Computed values

At the PBE level, orthorhombic RuSbAs [No. 31] ((010) in-plane biaxial strain of +2%) shows an atomic volume of 20.1 Å³/atom.
At the PBE level, trigonal NaLiSO [No. 156] (under an applied pressure of 10 GPa) shows an a-axis length of 3.757 angstrom, a lattice parameter c of 8.946 angstrom, a density ρ of 2.369 g cm⁻³, a mean nearest-neighbour distance of 1.933 angstrom, a minimum first-shell distance around Na of 2.193 angstrom and a longest Na bond length in the first coordination shell of 2.625 angstrom.
At the LDA level, trigonal BaAlSiH [No. 156] ((0001) in-plane biaxial strain of +1%) shows an average electron effective mass of 0.25 mₑ.
According to LDA, perovskite MgGeO3 ((001) in-plane biaxial strain of +0.5%) (remark: doubtful) has a m_h* (harmonic average over directions) of 1.752 mₑ.
According to PBE, monoclinic HfSi3O8 [No. 5] (+0.8% [001] uniaxial strain) (remark: doubtful) has a m_h* (harmonic average over directions) of 2.148 mₑ.
At the MS2 level, hexagonal TiNbVN3 [No. 187] (P-6m2 ordering, 14% unlike pairs) (remark: doubtful: it includes the strain energy of another functional's geometry) shows a formation energy of -1.25 eV per atom.
According to CHGNet 0.3.0+D3(BJ) (machine-learned potential), 1T-HfSe2 [P-3m1] (-1.5% biaxial strain in the (0001) plane) (remark: without LO-TO splitting) has an ω_max(Γ) of 207 1/cm.
According to PBE+D3(BJ), trigonal InGa3Se2S2 [No. 156] has an average electron effective mass of 0.14 mₑ.
At the PBEsol level, Hf3Si3N8 [C2] shows an average electron effective mass of 0.63 mₑ.
At the PBEsol+U level, orthorhombic Rb2MnTe2 [No. 72] ((001) in-plane biaxial strain of -2.25%) shows a magnetization M of 1.00 μB per atom.
According to PET-OMat-S (machine-learned potential), tetragonal PbSnSeTe [No. 123] (under an applied pressure of 2 GPa) has an atomic volume of 30.5 Å³/atom.
According to PET-OMAD-S (machine-learned potential), Sc3TiN4 [Pm-3m] (+0.75% biaxial strain in the (110) plane) has a total energy per atom referenced to zero strain of 2.027 meV per atom and a mean biaxial stress (tension positive) of 4.004 GPa.
According to PBE, an ultrathin sheet of BSb has an ionization potential of 4.51 eV.
According to PBE, orthorhombic SiSn [No. 51] ((001) in-plane biaxial strain of +0.75%) has an a-axis length of 4.242 angstrom, a b-axis lattice constant of 4.333 angstrom, a lattice parameter c of 6.084 angstrom, a density ρ of 4.360 g cm⁻³, a mean nearest-neighbour distance of 2.550 angstrom and a minimum first-shell distance around Sn of 2.633 angstrom.
According to PET-OMat-S (machine-learned potential), rhombohedral Zr3Sn3N8 [No. 166] has an atomic volume of 13.8 Å³/atom.
According to PBE+D3, Hg-1223 (HgBa2Ca2Cu3O8) ((001) in-plane biaxial strain of -0.5%) has a computed E_gap of 0.00 eV.
According to PBE, cubic SrSnTi2O6 [No. 225] has an isotropic Poisson ratio (VRH) of 0.265, a polycrystalline P-wave velocity of 7.490 km/s, a shear sound speed (polycrystalline) of 4.237 km/s and a Debye temperature derived from elastic moduli of 608.0 K.
At the PBEsol level, orthorhombic SrFe2O3 [No. 65] shows a formation energy of -1.62 eV per atom.
According to r2SCAN, monoclinic In4GaYN6 [No. 8] (remark: doubtful) has a m_h* (harmonic average over directions) of 1.841 mₑ.
At the PBE0@PBE level, tetragonal Rb2SnBrClI4 [No. 107] (in the Cs2SnBrClI4 lattice) shows a computed E_g (direct) of 1.979 eV.
According to PBEsol, InGaPAs [R3m] (-0.5% biaxial strain in the (0001) plane) has an a-axis length of 4.049 angstrom, a lattice parameter c of 20.18 angstrom, a density ρ of 5.050 g cm⁻³, a mean nearest-neighbour distance of 2.466 angstrom, a minimum first-shell distance around In of 2.542 angstrom and a longest In bond length in the first coordination shell of 2.559 angstrom.
According to PBE, Li2Ni5Ga3 [Cmcm] has a maximum site-projected spin moment of 0.000 μB.
According to PBEsol, Mg2Zn3S5 [R3m] has a computed E_g (direct) of 2.285 eV.
At the r2SCAN level, hexagonal MoAs [No. 194] shows an atomic volume of 16.2 Å³/atom.
According to r2SCAN, orthorhombic MgZnSn4O10 [No. 38] ((001) in-plane biaxial strain of -2%) has an average electron effective mass of 0.27 mₑ.
At the HSE06 level, an ultrathin sheet of Ge2SbAlS5 (in-plane strain: -0.8%, biaxial) shows a computed E_gap of 0.72 eV.
According to PBE, SnSiO4 [Cmmm] (+0.5% biaxial strain in the (010) plane) has a m_h* (harmonic average over directions) of 1.414 mₑ.
At the PBE level, rhombohedral Mg2SnGeO6 [No. 146] ((11-20) in-plane biaxial strain of +2%) shows a total energy per atom referenced to zero strain of 7.523 meV per atom and a mean biaxial stress (tension positive) of 5.736 GPa.
At the LDA level, cubic NaSbF6 [No. 225] shows an average electron effective mass of 0.79 mₑ.
At the PBE level, rock-salt ZrN (under an applied pressure of 2.5 GPa) shows an atomic volume of 12.0 Å³/atom. When ZrN (Fm-3m) at ambient pressure is measured, the volume is 11.99 Å³/atom (diffraction).
At the PET-OMat-S (machine-learned potential) level, trigonal Al2NP [No. 156] ((0001) in-plane biaxial strain of +2%) (remark: without LO-TO splitting) shows an ω_max(Γ) of 627 1/cm.
At the LDA level, an ultrathin sheet of HfSnS4 (uniaxial strain of +4.5% parallel to the shortest primitive vector) shows a total energy per atom referenced to zero strain of 16.46 meV per atom and a σ_2D (uniaxial, tensile positive) of 3.043 N/m.